Relaxed structures from a DFT study of Er on Sn's site in SnO2 (P42/mnm)

They can include metastable forms and reference structures, such as a clean host or a free molecule. Learned potentials proposed many of the starting structures, and made any amorphous part.

A periodic cell (ErO48Sn23, charge +1, net moment 2 μB), relaxed in DD-RSH-CAM with forces of up to 0.14 eV/Å left:
72
Lattice="9.5187 0 0 0 9.5187 0 0 0 9.6027" pbc="T T T"
O 3.853 0.912 1.593
Sn 2.418 2.4 1.591
Sn 7.097 2.417 1.635
O 0.936 3.844 1.6
O 5.675 3.838 1.614
O 3.88 5.636 1.595
O 8.603 5.662 1.593
Sn 2.478 7.036 1.601
Sn 7.115 7.097 1.591
O 5.67 8.578 1.6
O 0.956 8.558 1.698
O 8.517 0.997 1.805
O 1.47 1.427 3.178
O 6.158 1.499 3.221
O 3.301 3.294 3.207
O 8.015 3.357 3.221
Sn 0 4.753 3.2
Sn 4.756 4.758 3.215
O 1.465 6.221 3.185
O 6.221 6.213 3.207
O 8.088 8.044 3.178
O 3.292 8.05 3.184
Sn 4.762 9.514 3.2
Sn 9.445 0.069 3.283
O 3.813 0.884 4.798
O 8.533 0.981 4.801
Sn 2.381 2.359 4.798
Sn 7.085 2.429 4.799
O 0.917 3.817 4.798
O 5.65 3.864 4.799
O 3.823 5.693 4.797
O 8.631 5.702 4.798
Sn 7.156 7.134 4.798
Sn 2.36 7.154 4.796
O 0.888 8.626 4.8
O 5.696 8.596 4.798
Sn 9.447 0.068 6.316
O 1.47 1.426 6.415
O 6.158 1.499 6.375
O 3.3 3.294 6.389
O 8.015 3.357 6.375
Sn 0 4.752 6.396
Sn 4.755 4.76 6.381
O 1.466 6.22 6.41
O 6.221 6.213 6.389
O 3.293 8.049 6.41
O 8.088 8.045 6.415
Sn 4.762 9.514 6.396
O 8.517 0.998 7.79
O 0.956 8.558 7.901
O 3.853 0.912 8.002
Sn 2.415 2.397 8.004
Sn 7.098 2.416 7.96
O 0.936 3.844 7.997
O 5.676 3.838 7.981
O 3.878 5.638 8.001
O 8.604 5.663 8.002
Sn 2.478 7.036 7.995
Sn 7.117 7.1 8.004
O 5.67 8.578 7.997
Er 9.282 0.233 9.599
O 6.279 1.424 9.599
O 1.552 1.492 9.601
O 8.09 3.235 9.599
O 3.343 3.321 9.598
Sn 4.8 4.715 9.598
Sn 9.516 4.741 9.599
O 1.462 6.237 9.6
O 6.194 6.171 9.597
O 8.023 7.963 9.601
O 3.276 8.053 9.6
Sn 4.773 9.516 9.599
